Computed values

monoclinic germanium phosphide / r²SCAN+D3 / atomic volume 21 Å^3/atom [observed: volume 20.75 Å³/atom (90 K, diffraction)]
cubic Nb-Rh compound NbRh3 (space group Pm-3m) / r²SCAN+D4 / length of lattice vector a 3.856 Å [observed: a = 3.857 Å (diffraction)]
orthorhombic BaV2O6·H2O (space group P2_12_12_1) / PBE0 / theoretical direct gap E_g^dir 5.73 eV
rutile FeF2 (space group P42/mnm) / HSEsol / elastic stiffness coefficient c33 187 GPa / elastic stiffness coefficient c44 36.3 GPa / elastic stiffness coefficient c66 85.2 GPa [observed: C33 173.2 GPa (298 K)]
perovskite sodium manganese trifluoride / r²SCAN+rVV10 / atomic volume 12 Å^3/atom [observed: volume 12.76 Å³/atom (diffraction)]
MgCr2O4 (space group Fd-3m) / PBE+U / ΔE_f -2.6 eV per atom [observed: formation enthalpy -1771.1 kJ/mol (spinel, 298 K)]
olivine Tm2ZnS4 / vdW-DF3-opt2 / length of lattice vector a 13.253 Å / b-axis lattice constant 7.718 Å / c 6.251 Å [observed: a = 13.308, b = 7.769, c = 6.285 Å (diffraction, on the paper's own axes)]
BaB6 (space group Pm-3m) / optB88-vdW / length of lattice vector a 4.265 Å [observed: a = 4.262 Å (D2_1)]